Simulation summary

stannite copper cadmium tin selenide (I-42m), uniaxially strained by +3% along [110] / r2SCAN / E_strain: 4.189 meV per atom / uniaxial stress (tension positive): 1.858 GPa
Ir₃PtNiSi₅ (iridium platinum nickel silicide) (P4mm) / PET-OMat-S (machine-learned potential) / V/N: 13.3 Å³ per atom
Zn₂HfSiO₆ (P2₁/c) / LAK / effective mass of electrons: 0.37 m₀
BaCu₂O₂ (barium copper oxide) (I4₁/amd), (100)-plane biaxial strain: -4.5%, cell clamped out of plane / r2SCAN / average nearest-neighbor distance: 1.929 Å / minimum first-shell distance around Ba: 2.450 Å / maximum first-shell bond length around barium: 2.863 Å
Er-Ga compound ErGa₂ (P6/mmm) / PBEsol / density of states N(E) averaged over approximately EF ± 0.2 eV: 1.825 states/eV per atom / mean Fermi velocity ⟨vF⟩: 1.629 10⁵ m/s / spin polarization near the Fermi level: -73.94 % / highest spin magnetic moment among all atomic sites: 2.487 Bohr magnetons
V₂WMoTe₈ (vanadium tungsten molybdenum telluride) (Pmm2) / PBEsol (remark: doubtful: it includes the strain energy of another functional's geometry) / formation energy: -0.18 eV atom⁻¹
CrFeB₈ (chromium iron boride) (P2/m), uniaxially strained by -1.5% along [100] / MACE-MPA-0 (machine-learned potential) / E_strain: 2.389 meV per atom / uniaxial stress (tension positive): -6.993 GPa
MoVS₃Se (P3m1), (0001)-plane biaxial strain: -3.6%, cell clamped out of plane / WC / density of states N(E) averaged over approximately EF ± 0.2 eV: 0.504 states/eV per atom / highest spin magnetic moment among all atomic sites: 0.001 Bohr magnetons
Sr₂ZrCrO₆ (strontium zirconium chromium oxide) (P4/mmm) / PBEsol / formation energy: -2.89 eV atom⁻¹
Sn₆S₅Se (P-3m1) / PET-OMAD-S (machine-learned potential) / elastic constant C44: 47.05 GPa
H₂HfMoO₆ (R-3) / PBE / mass density: 6.745 g cm⁻³ / average nearest-neighbor distance: 1.571 Å / a-axis lattice constant: 4.685 Å / c-axis length: 14.47 Å / mean distance d_avg of the 6 nearest atoms from the Mo site: 1.933 Å
WNBr (P-6m2) / LDA / formation energy: -0.06 eV atom⁻¹
Ta₂NbC₃ (tantalum niobium carbide) (P-3m1), 1.5 GPa / PBE / V/N: 11.2 Å³ per atom
ordered Zr₀.₅Ti₀.₅O₂ (Pmmm) / GLLB-SC / mh* (harmonic average over directions): 2.857 m₀
wurtzite InP (P63mc), -1.6% uniaxial strain along [1-100] / GW (G₀W₀@PBEsol) / calculated smallest valence-to-conduction band gap at the same k-point: 1.162 eV [observed: InP (P63mc): band gap 1.42 eV (nanostructure, 300 K, photoluminescence)]
Fe-Co-Ni compound Fe₂CoNi (P2/m), uniaxially strained by -1% along [010] / LDA / density of states N(E) averaged over approximately EF ± 0.2 eV: 0.958 states/eV per atom / mean Fermi velocity ⟨vF⟩: 2.792 10⁵ m/s / spin polarization near the Fermi level: -67.66 % / highest spin magnetic moment among all atomic sites: 2.687 Bohr magnetons